According to PBE, Mn2Fe2PdNi3 (Pmmm) (+1.5% uniaxial strain along [010], other dimensions held) has a ⟨dNN⟩ of 2.543 angstrom, a shortest Ni–neighbor distance in the first coordination shell of 2.507 angstrom and a maximum distance from Ni to its first-shell neighbors of 2.711 angstrom.
According to PBEsol, ZnSiPAs (R3m) ((0001) plane strained biaxially by -2%) (remark: doubtful: it includes the strain energy of another functional's geometry) has an elastic strain energy of -2.770 meV per atom.
According to r2SCAN, R8 Si (R-3) has a Voigt–Reuss–Hill shear modulus of 70.87 GPa, an E_VRH of 167.2 GPa, a C11 of 195.9 GPa, a C12 of 38.87 GPa, a C13 of 40.82 GPa and a C33 of 153.5 GPa. As measured, Si (Fd-3m) has a shear modulus of 65.97 GPa (298 K) and a Young's modulus of 162 GPa.
At the WC level, Ca3In (Fm-3m) ((001) plane strained biaxially by -1%) shows a near-Fermi-level density of states (DOS, window half-width ≈ 0.2 eV) of 0.667 states/eV per atom, a mean carrier speed at the Fermi energy of 4.120 10⁵ m/s, an elastic strain energy of 0.594 meV per atom and a mean in-plane normal stress in the tension-positive convention of -0.292 GPa.
According to Stillinger-Weber (force field), 10H-ZnS (initial symmetry P63mc, configuration 1) has an average volume per atom of 19.7 Å³ per atom. When it is measured, the volume is 19.76 Å³/atom (10-layer polytype, diffraction).
According to PBEsol0, SnSi3 (R3m) (-1.5% uniaxial strain along [0001]) (remark: doubtful: it includes the strain energy of another functional's geometry) has an elastic strain energy of 2.354 meV per atom.
At the PBEsol level, Na2HCl (R-3m) ((10-10) plane strained biaxially by -0.5%) shows a computed direct gap Eg,dir of 3.984 eV.
At the EAM (force field) level, α-Zr (+0.5% [0001] uniaxial strain) shows an elastic strain energy of 0.215 meV per atom and a uniaxial stress (+ tensile, − compressive) of 0.592 GPa.
According to r2SCAN, VCuCl2F (C2/m) (pressurized to 4.5 GPa) (remark: doubtful) has a computed band gap of 1.30 eV.
At the PET-MAD-S 1.6 (machine-learned potential) level, Mo3Ru3P2 (Pm) shows an average volume per atom of 14.3 Å³ per atom.
At the PBEsol level, MnBiFe2O6 (R3) (remark: not the ground state) shows a near-Fermi-level density of states (DOS, window half-width ≈ 0.2 eV) of 0.563 states/eV per atom, a degree of spin polarisation around EF of -88.35 % and a highest spin magnetic moment among all atomic sites of 3.808 μB.
According to PBE+U, Gd3ZnAlS7 (P63) has a unit-cell edge length a of 9.821 angstrom and a cell length c of 6.249 angstrom.
According to PBEsol+D3(BJ), CdZnSSe (P3m1) ((0001) plane strained biaxially by -0.75%) has a conduction-band effective mass of 0.10 m0.
According to PBE, HfZrS4 (Pmmn) has a conduction-band effective mass of 0.53 m0.
At the PBEsol level, TaNbO5 (Pm) (-1.2% biaxial strain in the (001) plane) shows an average volume per atom of 13.5 Å³ per atom.
According to LAK, InAlO3 (P63/mmc) ((0001) plane strained biaxially by -1.5%) has a mh* (harmonic average over directions) of 1.656 m0, an elastic strain energy of 5.845 meV per atom and a mean in-plane normal stress in the tension-positive convention of -5.605 GPa.